DFT results

r2SCANh run on UO2 (Fm-3m) (remark: in its own antiferromagnetic order) finished: net magnetization = 0.00 Bohr magnetons per atom
AM05 run on Fe2P (P-62m) (remark: in its own antiferromagnetic order) finished: net magnetization = 0.00 Bohr magnetons per atom [lab value: saturation moment per atom = 0.98 μB (single crystal, 4.2 K, magnetization along the principal axes)]
GGA-PBEsol run on Ca2Fe2O5 (Pnma) (remark: in its own antiferromagnetic order) finished: net magnetization = 0.00 Bohr magnetons per atom
r2SCAN+rVV10 run on As2Mn2Sr (P-3m1) (remark: in its own antiferromagnetic order) finished: net magnetization = 0.00 Bohr magnetons per atom
HSE06+D3 run on PbFeO(BO3) (Pnma) (remark: in its own antiferromagnetic order) finished: net magnetization = 0.00 Bohr magnetons per atom
r2SCAN+D4 run on EuIr2Si2 (I4/mmm) (remark: in its own antiferromagnetic order) finished: net magnetization = 0.00 Bohr magnetons per atom
SCAN run on LuMnO3 (P63cm) (remark: in its own antiferromagnetic order) finished: net magnetization = 0.00 Bohr magnetons per atom
GGA-PBE run on T′-CuNd2O4 (I4/mmm) (remark: 4f moments left out) finished: net magnetization = 0.01 Bohr magnetons per atom